Simulation summary

monoclinic ordered Ba₀.₅Sr₀.₅MoO₄ [Pm, monoclinic], under biaxial strain of +0.8% in the (100) plane / DSH / calculated band gap 7.58 eV; vs experiment: Ba0.5Sr0.5MoO4 (alloy, I41/a): band gap = 4.71 eV (nanostructure, UV-visible absorption)
rhombohedral ordered In₀.₅Ga₀.₅N [R3̄m, rhombohedral] / LAK / calculated band gap 1.34 eV; vs experiment: In0.5Ga0.5N (alloy, wurtzite, P63mc): band gap = 1.75 eV (film, 295 K, optical absorption)
cubic RhMgAgH₆ [F4̄3m, cubic] / HSE06 hybrid DFT / calculated band gap 3.06 eV
cubic VKCl₆ [F4̄3m, cubic] / HSE12 / calculated band gap 2.38 eV
hexagonal NbHf₃C₂N₂ [P6̄m2, hexagonal], keeping the Hf₃ZrC₂N₂ lattice / DFT (PBEsol) / calculated band gap 0.00 eV
tetragonal ordered Mg₀.₅Zn₀.₅KH₂F [I4/mmm, tetragonal] / MS-PBEl / calculated band gap 1.36 eV
tetragonal Sn₃PtBa [I4mm, tetragonal], keeping the BaPtGe₃ lattice / HISS+SOC / calculated band gap 0.00 eV
tetragonal Pd₄PtNiMg₆ [I4/mmm, tetragonal], ε_[001] = +0.8%, uniaxial / PBEsol+DMFT / calculated band gap 0.00 eV
AgZn3InS5 [P1], at 3 GPa / PBEsol+D3(BJ) / calculated band gap 1.26 eV
hexagonal HfNbCSn [P6₃mc, hexagonal] / HSE06 hybrid DFT / calculated band gap 0.00 eV
φ-In₂Ag, under biaxial strain of -4.5% in the (110) plane / r²SCAN+D4+SOC / calculated band gap 0.00 eV; vs experiment: unstrained In2Ag (C16, I4/mcm): band gap = 0 eV (a metal, no gap)
tetragonal Al₂ZnNiCa [I4mm, tetragonal], keeping the SrNiZnAl₂ lattice / HSE06 hybrid DFT / calculated band gap 0.00 eV